Calculated properties

According to AM05, O₁₂Sn₃SrTi₄ (Amm2) (-1% uniaxial strain along [010]) has a computed bandgap of 1.27 eV.

At the PBEsol level, Ir₃MoTi₄ (I4/mmm) shows a computed bandgap of 0.00 eV.

According to HSE06, PdS (P6₃/mmc) has a computed bandgap of 0.00 eV. Measurements on PdS (P42/m) find a band gap of 1.6 eV (approximate, n-type).

According to HSE03, CuMoO₄ (Cmcm) (+2.4% uniaxial strain along [100]) has a computed bandgap of 3.13 eV.

According to SOGGA11-X, Ca4Bi2O (I4/mmm) (+3% biaxial strain in the (100) plane) has a computed bandgap of 2.71 eV.

According to r2SCAN, Ge2SeS3 (Pmc21) has a computed bandgap of 0.00 eV.

At the r²SCAN+D3(BJ) level, ReSe₃TeV (Pm) shows a computed bandgap of 0.00 eV.

At the rVV10 level, AsGa₅N₇Sb₃ (P3m1) shows a computed bandgap of 0.00 eV.

At the HSE06 level, ordered YP₀.₂₅Sb₀.₇₅ (Cmmm) shows a computed bandgap of 0.00 eV.

At the HSEsol level, NbCoSi (F-43m) (on the lattice of MoCoSi) shows a computed bandgap of 1.54 eV.

At the vdW-DF level, Al₄As₄TeZn (R3m) shows a computed bandgap of 1.48 eV.

At the GAM level, Mn₂Ta₄VW (P4/mmm) (+3% biaxial strain in the (001) plane, other dimensions held) shows a computed bandgap of 0.00 eV.

At the HSE06 level, MgY2SnO6 (P-6m2) shows a computed bandgap of 2.55 eV.

According to HSE06+D3(BJ), BiGaGeSe (P3m1) (on the lattice of GeGaSbSe) has a computed bandgap of 0.35 eV.

According to PBEsol, Ni₂Si₂TiZr (R3m) has a computed bandgap of 0.78 eV.

According to r2SCAN, Li2LaYS4 (I-4m2) (on the lattice of Li2YLuS4) has a computed bandgap of 2.26 eV.

At the PBEsol level, L12 Co₃V (+2.4% biaxial strain in the (001) plane) shows a computed bandgap of 0.00 eV.

At the PBEsol+D3(BJ) level, In₂NP (R3m) (at 8 GPa) shows a computed bandgap of 0.00 eV.

According to PBEsol, Mo₂N₄Na₈O₃S (P1) (at 7.5 GPa) has a computed bandgap of 2.48 eV.

According to HSE06, MgPb₂Te₄Zn (R3m) has a computed bandgap of 0.59 eV.

According to SG4, CoCu₂GaSc₄ (R3̄m) (+2.4% biaxial strain in the (10-10) plane, other dimensions held) has a computed bandgap of 0.00 eV.

According to SOGGA, KrF3 (P21/c) (at 1 GPa) has a computed bandgap of 2.53 eV.

At the HSE06+D3(BJ) level, S₂V (R3m) (at 0.5 GPa) (remark: doubtful) shows a computed bandgap of 0.57 eV.

At the TPSSh level, Mg₅Se₃Te₃Zn (P3m1) (+1.5% biaxial strain in the (11-20) plane, other dimensions held) shows a computed bandgap of 2.35 eV.

At the LDA level, TaZn7 (Fm-3m) shows a computed bandgap of 0.00 eV.

According to HSE06, ordered Mg₀.₈Zn₀.₂S (R3m) (+1.5% uniaxial strain along [11-20], other dimensions held) has a computed bandgap of 3.80 eV.

According to optB86b-vdW, Fe2CoMn3 (P2/m) (-1.5% biaxial strain in the (010) plane) has a computed bandgap of 0.00 eV.

According to ωB97X, AuKPSe₃ (C2/m) (+1.2% uniaxial strain along [100]) has a computed bandgap of 6.52 eV. In experiments on unstrained AuKPSe3 (C2/m), the band gap is 1.93 eV (powder, 295 K, diffuse reflectance absorption edge).

At the PBEsol+DMFT level, TiTa2SiC4 (R3m) shows a computed bandgap of 0.00 eV.

At the HSE06+D3(BJ) level, F₃Rn (P2₁/c) shows a computed bandgap of 4.29 eV.

According to HSE06, PSiTi (P4/nmm) has a computed bandgap of 0.00 eV.

According to rVV10, ordered Zr₀.₂₅Ti₀.₇₅S₂ (P2/m) (remark: doubtful: the gap is so narrow that the bands may be crossed or inverted) has a computed bandgap of 0.11 eV.